Calculated properties

PBEsol on HSE06 bands + spin-orbit coupling predicts that B₄P₂AsSb (P-4m2) (remark: doubtful) has an electron mobility at 300 K (mean over directions) of 1319 cm²/(V s), an electron mobility at 300 K (in the basal plane) of 1852 cm²/(V s), an electron mobility at 300 K (along c) of 253.4 cm²/(V s), an electron mobility at 300 K (along the stress) of 253.4 cm²/(V s), an electron mobility at 300 K (across the stress, on average) of 1852 cm²/(V s) and a hole mobility at 300 K (mean over directions) of 4335 cm²/(V s).
PBEsol on HSE06 bands + spin-orbit coupling gives sodium iridium sulfide (NaIrS₂) (P6₃/mmc) an electron mobility at 300 K (mean over directions) of 126.5 cm²/(V s), an electron mobility at 300 K (in the basal plane) of 148.2 cm²/(V s), an electron mobility at 300 K (along c) of 83.21 cm²/(V s), a hole mobility at 300 K (mean over directions) of 15.88 cm²/(V s), a hole mobility at 300 K (in the basal plane) of 17.93 cm²/(V s) and a hole mobility at 300 K (along c) of 11.77 cm²/(V s).
PBEsol on HSE06 bands + spin-orbit coupling predicts that NbRuP (F-43m) has an electron mobility at 300 K (mean over directions) of 676.5 cm²/(V s) and a hole mobility at 300 K (mean over directions) of 162.5 cm²/(V s).
PBEsol on HSE06 bands + spin-orbit coupling predicts that tetragonal SiS₂ (I-42d) has an electron mobility at 300 K (mean over directions) of 131.3 cm²/(V s), an electron mobility at 300 K (in the basal plane) of 119.5 cm²/(V s), an electron mobility at 300 K (along c) of 154.8 cm²/(V s), a hole mobility at 300 K (mean over directions) of 23.08 cm²/(V s), a hole mobility at 300 K (in the basal plane) of 23.26 cm²/(V s) and a hole mobility at 300 K (along c) of 22.71 cm²/(V s).
PBEsol on HSE06 bands + spin-orbit coupling predicts that TaRuSb (F-43m) has an electron mobility at 300 K (mean over directions) of 374.8 cm²/(V s), an electron mobility at 300 K (along the stress) of 374.8 cm²/(V s), an electron mobility at 300 K (across the stress, on average) of 374.8 cm²/(V s), a hole mobility at 300 K (mean over directions) of 117.7 cm²/(V s), a hole mobility at 300 K (along the stress) of 117.7 cm²/(V s) and a hole mobility at 300 K (across the stress, on average) of 117.7 cm²/(V s).
PBEsol on HSE06 bands + spin-orbit coupling gives wurtzite CdSe (P63mc) (at 0.5 GPa) an electron mobility at 300 K (mean over directions) of 714.3 cm²/(V s), an electron mobility at 300 K (in the basal plane) of 708.4 cm²/(V s), an electron mobility at 300 K (along c) of 726.0 cm²/(V s), a hole mobility at 300 K (mean over directions) of 39.64 cm²/(V s), a hole mobility at 300 K (in the basal plane) of 42.50 cm²/(V s) and a hole mobility at 300 K (along c) of 33.91 cm²/(V s). In experiments on CdSe (P63mc), the electron mobility is 650 cm²/(V s) (300 K, undoped). In experiments on CdSe (P63mc) at ambient pressure, the electron mobility is 660 cm²/(V s) (300 K), the electron mobility is 650 cm²/(V s) (295 K), the hole mobility is 40 cm²/(V s) (300 K, Hall mobility, Hall effect), the hole mobility is 75 cm²/(V s) (300 K) and the hole mobility is 50 cm²/(V s) (300 K).
PBEsol on HSE06 bands + spin-orbit coupling gives cadmium telluride (CdTe) ((111) plane strained biaxially by -1%) an electron mobility at 300 K (mean over directions) of 1228 cm²/(V s), an electron mobility at 300 K (in the strained plane, on average) of 1223 cm²/(V s), an electron mobility at 300 K (normal to the strained plane) of 1238 cm²/(V s), a hole mobility at 300 K (mean over directions) of 120.8 cm²/(V s), a hole mobility at 300 K (in the strained plane, on average) of 146.7 cm²/(V s) and a hole mobility at 300 K (normal to the strained plane) of 68.85 cm²/(V s). Measurements on unstrained CdTe (F-43m) find an electron mobility of 1000 cm²/(V s) (298 K) and a hole mobility of 100 cm²/(V s) (maximum value).
PBEsol on HSE06 bands + spin-orbit coupling predicts that half-Heusler NbIrGe (F-43m) (-3% uniaxial strain along [111]) has an electron mobility at 300 K (mean over directions) of 745.2 cm²/(V s), an electron mobility at 300 K (along the stress) of 715.1 cm²/(V s), an electron mobility at 300 K (across the stress, on average) of 760.2 cm²/(V s), a hole mobility at 300 K (mean over directions) of 149.3 cm²/(V s), a hole mobility at 300 K (along the stress) of 134.7 cm²/(V s) and a hole mobility at 300 K (across the stress, on average) of 156.6 cm²/(V s).
PBEsol on HSE06 bands + spin-orbit coupling predicts that GaB2N2P (I-4m2) (-1% biaxial strain in the (110) plane) has an electron mobility at 300 K (mean over directions) of 260.8 cm²/(V s), an electron mobility at 300 K (in the strained plane, on average) of 204.6 cm²/(V s), an electron mobility at 300 K (normal to the strained plane) of 373.2 cm²/(V s), a hole mobility at 300 K (mean over directions) of 241.0 cm²/(V s), a hole mobility at 300 K (in the strained plane, on average) of 210.5 cm²/(V s) and a hole mobility at 300 K (normal to the strained plane) of 302.1 cm²/(V s).
PBEsol on HSE06 bands + spin-orbit coupling gives GeSi7 (P-4m2) an electron mobility at 300 K (mean over directions) of 808.5 cm²/(V s), an electron mobility at 300 K (in the basal plane) of 850.7 cm²/(V s), an electron mobility at 300 K (along c) of 724.0 cm²/(V s), a hole mobility at 300 K (mean over directions) of 759.8 cm²/(V s), a hole mobility at 300 K (in the basal plane) of 762.5 cm²/(V s) and a hole mobility at 300 K (along c) of 754.5 cm²/(V s).
PBEsol on HSE06 bands + spin-orbit coupling predicts that ordered YSc₀.₅In₀.₅N₂ (Pmmm) (at p = 5 GPa) has an electron mobility at 300 K (mean over directions) of 348.4 cm²/(V s).
PBEsol on HSE06 bands + spin-orbit coupling gives BeCdSeTe (Pmm2) (+0.5% uniaxial strain along [001]) an electron mobility at 300 K (mean over directions) of 471.5 cm²/(V s), an electron mobility at 300 K (along the stress) of 476.6 cm²/(V s), an electron mobility at 300 K (across the stress, on average) of 468.9 cm²/(V s), a hole mobility at 300 K (mean over directions) of 126.2 cm²/(V s), a hole mobility at 300 K (along the stress) of 88.12 cm²/(V s) and a hole mobility at 300 K (across the stress, on average) of 145.3 cm²/(V s).
PBEsol on HSE06 bands + spin-orbit coupling predicts that ordered Ga₀.₅Al₀.₅BN₂ (Pm) ((010) plane strained biaxially by -3%) has an electron mobility at 300 K (mean over directions) of 148.6 cm²/(V s), an electron mobility at 300 K (in the strained plane, on average) of 95.32 cm²/(V s), an electron mobility at 300 K (normal to the strained plane) of 255.0 cm²/(V s), a hole mobility at 300 K (mean over directions) of 81.61 cm²/(V s), a hole mobility at 300 K (in the strained plane, on average) of 38.22 cm²/(V s) and a hole mobility at 300 K (normal to the strained plane) of 168.4 cm²/(V s).
PBEsol on HSE06 bands + spin-orbit coupling gives lithium gold hydride (LiAuH₂) (R-3m) an electron mobility at 300 K (mean over directions) of 1454 cm²/(V s), an electron mobility at 300 K (in the basal plane) of 1985 cm²/(V s), an electron mobility at 300 K (along c) of 392.4 cm²/(V s), an electron mobility at 300 K (along the stress) of 392.4 cm²/(V s), an electron mobility at 300 K (across the stress, on average) of 1985 cm²/(V s) and a hole mobility at 300 K (along c) of 133.9 cm²/(V s).
PBEsol on HSE06 bands + spin-orbit coupling gives half-Heusler SnPtZr (uniaxially strained by +1.5% along [001]) an electron mobility at 300 K (mean over directions) of 92.37 cm²/(V s), an electron mobility at 300 K (along the stress) of 97.49 cm²/(V s), an electron mobility at 300 K (across the stress, on average) of 89.81 cm²/(V s), a hole mobility at 300 K (mean over directions) of 153.0 cm²/(V s), a hole mobility at 300 K (along the stress) of 139.0 cm²/(V s) and a hole mobility at 300 K (across the stress, on average) of 160.0 cm²/(V s).
PBEsol on HSE06 bands + spin-orbit coupling predicts that MgZn2SeTe2 (P3m1) has an electron mobility at 300 K (mean over directions) of 581.8 cm²/(V s), an electron mobility at 300 K (in the basal plane) of 573.1 cm²/(V s), an electron mobility at 300 K (along c) of 599.0 cm²/(V s), a hole mobility at 300 K (mean over directions) of 78.88 cm²/(V s), a hole mobility at 300 K (in the basal plane) of 113.6 cm²/(V s) and a hole mobility at 300 K (along c) of 9.438 cm²/(V s).
PBEsol on HSE06 bands + spin-orbit coupling gives B3 BeS (uniaxially strained by -2% along [001]) an electron mobility at 300 K (mean over directions) of 624.6 cm²/(V s), an electron mobility at 300 K (along the stress) of 307.9 cm²/(V s), an electron mobility at 300 K (across the stress, on average) of 782.9 cm²/(V s), a hole mobility at 300 K (mean over directions) of 224.9 cm²/(V s), a hole mobility at 300 K (along the stress) of 232.2 cm²/(V s) and a hole mobility at 300 K (across the stress, on average) of 221.2 cm²/(V s).
PBEsol on HSE06 bands + spin-orbit coupling predicts that scandium indium nitride (ScIn₂N₃) (P-3m1) ((0001) plane strained biaxially by -0.75%) has an electron mobility at 300 K (mean over directions) of 1281 cm²/(V s), an electron mobility at 300 K (in the strained plane, on average) of 1246 cm²/(V s), an electron mobility at 300 K (normal to the strained plane) of 1352 cm²/(V s), a hole mobility at 300 K (mean over directions) of 138.3 cm²/(V s), a hole mobility at 300 K (in the strained plane, on average) of 184.1 cm²/(V s) and a hole mobility at 300 K (normal to the strained plane) of 46.54 cm²/(V s).
PBEsol on HSE06 bands + spin-orbit coupling predicts that tin platinum sulfide (SnPtS₄) (P-3m1) (at p = 1 GPa) has an electron mobility at 300 K (mean over directions) of 142.9 cm²/(V s), an electron mobility at 300 K (in the basal plane) of 152.4 cm²/(V s) and an electron mobility at 300 K (along c) of 123.8 cm²/(V s).
PBEsol on HSE06 bands + spin-orbit coupling gives rock salt AlN an electron mobility at 300 K (mean over directions) of 807.9 cm²/(V s), an electron mobility at 300 K (in the strained plane, on average) of 807.9 cm²/(V s), an electron mobility at 300 K (normal to the strained plane) of 807.9 cm²/(V s), a hole mobility at 300 K (mean over directions) of 70.22 cm²/(V s), a hole mobility at 300 K (in the strained plane, on average) of 70.22 cm²/(V s) and a hole mobility at 300 K (normal to the strained plane) of 70.22 cm²/(V s). In experiments on AlN (P63mc), the electron mobility is 426 cm²/(V s) and the hole mobility is 14 cm²/(V s) (298 K).
PBEsol on HSE06 bands + spin-orbit coupling predicts that Sb₂S₂Te (R-3m) ((0001) plane strained biaxially by -1.5%) has an electron mobility at 300 K (mean over directions) of 130.3 cm²/(V s), an electron mobility at 300 K (in the strained plane, on average) of 179.8 cm²/(V s), an electron mobility at 300 K (normal to the strained plane) of 31.40 cm²/(V s), a hole mobility at 300 K (mean over directions) of 18.70 cm²/(V s), a hole mobility at 300 K (in the strained plane, on average) of 19.76 cm²/(V s) and a hole mobility at 300 K (normal to the strained plane) of 16.57 cm²/(V s).
PBEsol on HSE06 bands + spin-orbit coupling predicts that ordered Si₀.₅Ge₀.₅ (P-6m2) (remark: doubtful) has an electron mobility at 300 K (mean over directions) of 252.8 cm²/(V s), an electron mobility at 300 K (in the basal plane) of 273.6 cm²/(V s), an electron mobility at 300 K (along c) of 211.3 cm²/(V s), an electron mobility at 300 K (in the strained plane, on average) of 273.6 cm²/(V s), an electron mobility at 300 K (normal to the strained plane) of 211.3 cm²/(V s) and a hole mobility at 300 K (mean over directions) of 4565 cm²/(V s).
PBEsol on HSE06 bands + spin-orbit coupling gives the Ta-Pt-Al compound TaPtAl (F-43m) an electron mobility at 300 K (mean over directions) of 1023 cm²/(V s) and a hole mobility at 300 K (mean over directions) of 275.3 cm²/(V s).
PBEsol on HSE06 bands + spin-orbit coupling gives InAlSb2 (R3m) (remark: doubtful) an electron mobility at 300 K (mean over directions) of 7668 cm²/(V s), an electron mobility at 300 K (in the basal plane) of 7914 cm²/(V s), an electron mobility at 300 K (along c) of 7175 cm²/(V s), an electron mobility at 300 K (in the strained plane, on average) of 7914 cm²/(V s), an electron mobility at 300 K (normal to the strained plane) of 7175 cm²/(V s) and a hole mobility at 300 K (mean over directions) of 870.1 cm²/(V s). Experiment gives Al0.5In0.5Sb (alloy, F-43m) a hole mobility of 80 cm²/(V s) (298 K).